Computed values

Within r²SCAN, a neutral Ni vacancy in Fe4Ni3Pt2 (I4/mmm) (Ni-rich) is found to have an E_f of 1.80 eV. Within r2SCAN+rVV10, Na₄FeS₄ (P4̄2₁c) is found to have a mass density of 2.36 g/cm3, an energy relative to the most stable decomposition products of 92 meV atom⁻¹ and an E_coh per atom of 3.41 eV/atom. Fe₂AsSe₃ (P2₁/c) was studied in r²SCAN, where its mass density equals 7.20 g/cm3, its energy relative to the most stable decomposition products equals 93 meV atom⁻¹ and its E_coh per atom equals 3.55 eV/atom. Within r2SCAN+rVV10, the (010) surface of InNHF (Pmn21) (atoms: as cut) is found to have a semilocal ionization energy of 8.31 eV and an EA (semi-local DFT) of 6.80 eV. Mg₃B₄ (R3̄m) was studied in revTPSS, where its volume per atom equals 11.2 Å3/atom. Within MS2, LaIn₃ (Pm3̄m) is found to have a mass density of 7.65 g/cm3 and a N(EF) of 0.58 per eV per atom. Within r²SCAN, Ca₃V₂H₄Si₂O₈ (I4̄2d) is found to have a net magnetic moment μ of 0.00 μB/atom. Cu₂P (Fm3̄m) was studied in revTPSS, where its net magnetic moment μ equals 0.00 μB/atom. Within HSE, Pb₄O₇ (P1̄) is found to have a calculated energy band gap of 2.02 eV. Within r²SCAN, titanium dioxide (C2/m) is found to have a bulk modulus of 191 GPa. In the lab, TiO2 (tetragonal) shows a bulk modulus of 210 GPa (single crystal, adiabatic, ultrasonic). Within r²SCAN, La₂Ru₂Ga₃ (P1̄) is found to have a r²SCAN ΔE_ads(H) of -0.50 eV. LaFe₄P₁₂ (Im3̄) was studied in r²SCAN, where its bulk modulus equals 164 GPa. Experimentally, it has a bulk modulus of 150 GPa (powder, high-pressure synchrotron XRD). ruthenium diboride (R3̄m) was studied in r²SCAN, where its volume per atom equals 8.9 Å3/atom. Measurements on RuB2 (Pmmn) find a volume of 8.97 Å³/atom (diffraction). Within r²SCAN, Pt₃Au (P4/mmm) is found to have a heat of formation of 0.01 eV/atom. Y₂Zr₂N₃ (C2/m) was studied in r²SCAN, where its degree of elongation of the equilibrium particle shape equals 1.18, its ECS flatness equals 1, its largest {hkl} Wulff area fraction equals 67 %, its ⟨γ⟩_Wulff equals 1.40 J m⁻², its energy of formation for a particle 5 nanometres in size equals -1.477 eV/atom and its sphericity of the equilibrium crystal shape equals 0.83. T′-La₂PdO₄ was studied in HSE, where its net magnetic moment μ equals 0.00 μB/atom. A neutral Zn vacancy in ZnPo (F-43m) (Zn-rich) was studied in r2SCAN+rVV10, where its E_f equals 1.43 eV. CuBe₂GaSe₄ (I4̄) was studied in r²SCAN, where its electronic part of the relative permittivity at the r²SCAN level equals 6.89. Within r2SCAN+U+rVV10, copper(II) metaarsenite (P4₂/mbc) is found to have a bulk modulus of 47 GPa. CaLaAlSi (Amm2) was studied in GGA-PBEsol, where its average vacancy-set energy equals 1.89 eV. Within r²SCAN, the (100) surface of LiMgZrTaN4 (C2) is found to have a surface energy per unit area of 2.01 J m⁻². Cu2TaO4Cl (P-1) was studied in r2SCAN+U+rVV10, where its net magnetic moment μ equals 0.00 μB/atom. Within r²SCAN, Co₁₆Si₁₅As (R3) (no spin) is found to have a mass density of 7.03 g/cm3, an E_coh per atom of 5.07 eV/atom and a N(EF) of 0.162 per eV per atom. Lu12AgTa3O28 (P2) was studied in r2SCANh, where its volume per atom equals 12.6 Å3/atom. The point defect v_{O}× in Ba₃Bi₄O₁₂ (Im3̄m) (O-rich) was studied in r²SCAN, where its E_f equals 1.38 eV. Within r2SCAN+rVV10, Er₁₀ZrCoNi₇Bi₁₁ (P1) is found to have a modulus of elasticity in shear of 51 GPa and a Young's modulus of 129 GPa. The (001) surface of W7ReSi4 (P4/mmm) was studied in r²SCAN (remark: on the second side of (001), nearest to Si), where its r2SCAN activation energy for dissociation of adsorbed H₂O equals 0.12 eV and its r2SCAN transition-state energy for H₂O dissociation equals -0.53 eV. Within r²SCAN, Ca₂Ni₁₇ (R3̄m) is found to have a heat of formation of -0.04 eV/atom. Ba2GaTaO6 (P63mc) was studied in r²SCAN, where its volume per atom equals 13.4 Å3/atom. Ta₂GeB₂ (Pmmn) was studied in r²SCAN, where its mass density equals 12.70 g/cm3, its energy relative to the most stable decomposition products equals 144 meV atom⁻¹, its E_coh per atom equals 6.96 eV/atom and its N(EF) equals 0.20 per eV per atom. Within r²SCAN, Ti₂BiO (Cmcm) (remark: the magnetic order is undecided) is found to have a net magnetic moment μ of 0.23 μB/atom. Within r²SCAN, the (001) surface of Ag₂HgGeSeS₃ (Cm) (remark: may be polar) is found to have a surface energy per unit area of 0.87 J m⁻².